Calculated properties

Crystal; Space group; System; Functional; Remark; Result; experiment
(CH3)2BSCH3 (T = 450 °C); -; -; B3LYP-D3(BJ) saddle energies with OrbMol vibrations in transition-state theory; -; log10 of the oxide selectivity 0.34; -
CaNd2Pd2; C2/m; -; r2SCAN meta-GGA; 4f moments left out; net magnetic moment μ 0.00 Bohr magnetons per atom; -
32 nm of Si with 1×10²¹ cm⁻³ P on 5×10¹⁸ cm⁻³ B, after 0.001 s at 1170 °C; -; -; our DFT code (PBEsol); -; "extent of dopant drive-in 2.05 nm; Rs 157 Ω/sq; abruptness at the junction 0.446 nm/decade; active dopant concentration at the surface 34.4 10¹⁹ cm⁻³"; -
SrRuS2; R-3m; -; G₀W₀@r2SCAN; -; "minimum direct band gap Eg (G0W0 on r2SCAN) 1.60 eV; lowest direct bandgap relative to the fundamental bandgap (one-shot GW from r2SCAN) 0.10 eV"; -
TaOI2(100) surface; C2/m; -; r2SCAN+rVV10; -; "electron affinity (semilocal DFT) 4.02 eV; semilocal ionisation potential IP = E_vac − EV 5.12 eV"; -
Li2OsO5; R32; -; r2SCAN+rVV10; -; net magnetic moment μ 0.00 Bohr magnetons per atom; -
ThGeS(0001) surface; P-3m1; -; r2SCAN+rVV10; -; γ_surf 0.13 J m-2; -
TiIrPt2; P4/nmm; -; r2SCAN meta-GGA; -; "crystallographic density Dx 17.58 g/cm3; decomposition energy ΔEd (compound minus competing phases) 132 meV atom⁻¹; cohesive energy per atom 6.54 eV atom⁻¹; Fermi-level density of states 0.97 per eV per atom"; -
KBrF6 (potassium hexafluorobromate(V)); R-3m; -; r2SCAN meta-GGA; -; formation energy from the elements -1.56 eV atom⁻¹; -
YNbSi; I4/mmm; -; r2SCAN meta-GGA; -; "crystallographic density Dx 5.61 g/cm3; decomposition energy ΔEd (compound minus competing phases) 39 meV atom⁻¹; cohesive energy per atom 5.75 eV atom⁻¹; Fermi-level density of states 0.63 per eV per atom"; -
Sr3PO4N; Cc; -; r2SCAN meta-GGA; -; formation energy from the elements -2.70 eV atom⁻¹; -
BaAl2O(BO3)2; R32; -; HSE06 hybrid DFT; -; theoretical VBM–CBM gap 6.41 eV; optical gap 6.19 eV
Ba2Pt(110) surface; Pnnm; -; DFT (PBE); -; work function φ 2.47 eV; -
AcZnSi; I41md; -; r2SCAN meta-GGA; -; net magnetic moment μ 0.13 Bohr magnetons per atom; -
Si: the Si(001) surface with 1 Cl, 3 Ge and 2 Si added, structure c558c4; -; -; r2SCAN meta-GGA; -; energy relative to the initial configuration -2.30 eV; -
Ba2YPaO6; P21/c; oxygen self-interstitial (O_i); r2SCAN meta-GGA; -; "binding energy for single-O insertion -0.35 eV; ΔV on adding one O atom 7.6 Å³; difference in total cell magnetic moment (with minus without one interstitial O atom) 0.00 μB"; -
Tb3Cu4Sn4(011) surface; Immm; -; r2SCAN meta-GGA; on (011), nearest to Sn and Tb; final-state energy for CH4 dissociation onto adjacent sites (r2SCAN) 0.92 eV; -
glaserite K1.5Na0.5SO4; -; -; r2SCAN meta-GGA; -; "crystallographic density Dx 2.73 g/cm3; decomposition energy ΔEd (compound minus competing phases) -4 meV atom⁻¹; cohesive energy per atom 4.34 eV atom⁻¹"; density 2.69 g/cm³ (aphthitalite)
RhZnGa; Pnma; -; r2SCAN meta-GGA; -; "crystallographic density Dx 9.49 g/cm3; decomposition energy ΔEd (compound minus competing phases) 26 meV atom⁻¹; cohesive energy per atom 3.76 eV atom⁻¹; Fermi-level density of states 0.30 per eV per atom"; -
PbSnO2; Pmma; -; r2SCAN+rVV10; -; V/N 18.8 Å³ per atom; -
YPt2Sn2; P-3m1; -; r2SCAN meta-GGA; -; "crystallographic density Dx 10.49 g/cm3; decomposition energy ΔEd (compound minus competing phases) 108 meV atom⁻¹; cohesive energy per atom 5.24 eV atom⁻¹; Fermi-level density of states 0.52 per eV per atom"; -
rock-salt vanadium monohydride; -; -; r2SCAN meta-GGA; -; net magnetic moment μ 0.07 Bohr magnetons per atom; -
ordered NbSe0.5S1.5; Pm; -; optB86b-vdW; -; "crystallographic density Dx 4.98 g/cm3; Fermi-level density of states 0.81 per eV per atom"; -
Ta5Si2Sb; I4/mcm; -; r2SCAN+rVV10; -; "crystallographic density Dx 13.47 g/cm3; decomposition energy ΔEd (compound minus competing phases) 64 meV atom⁻¹; cohesive energy per atom 7.23 eV atom⁻¹; Fermi-level density of states 0.44 per eV per atom"; -
Σ5(210) grain boundary in copper with co-segregated boron and niobium; -; -; our DFT code (PBE); -; "ideal work of separation 3.09 J m-2; GB embrittlement potency -0.718 eV per solute; GB expansion δz 0.945 Å"; -
Al2O3: α-Al2O3 with 1 C, 1 Mg and 2 H added, and 2 Al removed, in charge state +2, structure 9a78b4; -; -; our DFT code (PBEsol); -; energy relative to the initial configuration -0.10 eV; -
PtO2N2Cl6; P21/c; -; r2SCAN+rVV10; -; formation energy from the elements -0.41 eV atom⁻¹; -
TiPtAl3; I4/mmm; -; r2SCAN meta-GGA; -; "crystallographic density Dx 6.42 g/cm3; decomposition energy ΔEd (compound minus competing phases) 54 meV atom⁻¹; cohesive energy per atom 4.97 eV atom⁻¹; Fermi-level density of states 0.40 per eV per atom"; -
TlAsO3; R-3; -; vdW-DF3-opt2; -; "crystallographic density Dx 6.68 g/cm3; decomposition energy ΔEd (compound minus competing phases) -30 meV atom⁻¹"; -
MgTiN2; R-3m; -; r2SCAN, from the elastic constants; -; "longitudinal sound velocity vl (polycrystalline average) 10.22 km/s; polycrystalline shear wave velocity vs 6.32 km/s; ΘD (elastic) 966 K"; -
AlSb with 30% GaSb, doped with 10^20.35 cm⁻³ Zn, grown at 700 °C with anion share 1 and 10^−3 bar of hydrogen, annealed at 350 °C; -; -; VASP (PBEsol with hybrid band edges); -; "log10 of the free hole concentration p in cm⁻³ 20.19; acceptor level measured from the valence-band edge 0.0267 eV; log10 of the compensating charge concentration in cm⁻³ 19.48; supersaturation (μ − μ_sat) 0.0696 eV"; -
Na2CeO3; C2/m; -; r2SCAN+rVV10; -; "EST (hole) 0.45 eV; self-trapped hole level depth 1.20 eV"; -